Computed values

crystal & symmetry & method & volume in the random-phase approximation [Å³ per atom] & expt. \\
\hline
La3YO6 & C2/m & the RPA on the volume (on r2SCAN's orbitals) & 15.64 & - \\
CoMnO$_4$H & Pmn2$_1$, #31 & the RPA on the volume (on r2SCAN's orbitals) & 7.90 & - \\
thorium monosilicide (ThSi) & Pnma, #62 & the RPA on the volume (on r2SCAN's orbitals) & 24.19 & volume 24.08 Å³/atom (diffraction) \\
Mg4(BH4)(BO3)2F & P2 & the RPA on the volume (on r2SCAN's orbitals) & 13.46 & - \\
SrB2O3(OH)2 & P21 & the RPA on the volume (on r2SCAN's orbitals) & 8.70 & - \\
MgB$_{12}$H$_9$ & Cm, #8 & the RPA on the volume (on r2SCAN's orbitals) & 11.60 & - \\
vacancy-ordered double perovskite cesium tin(IV) chloride & - & the RPA on the volume (on r2SCAN's orbitals) & 30.26 & volume 30.77 Å³/atom (diffraction) \\
NiCo$_3$U$_4$ & Pmm2, #25 & the RPA on the volume (on r2SCAN's orbitals) & 16.86 & - \\
GaCuCs$_4$Te$_4$ & I222, #23 & the RPA on the volume (on r2SCAN's orbitals) & 41.62 & - \\
Si3O4N2H2 & I-42m & the RPA on the volume (on r2SCAN's orbitals) & 14.90 & - \\
LiNa$_5$B$_6$O$_{12}$ & C2, #5 & the RPA on the volume (on PBEsol's orbitals) & 8.28 & - \\
antifluorite lithium selenide & - & the RPA on the volume (on r2SCAN's orbitals) & 17.65 & volume 18.05 Å³/atom (diffraction) \\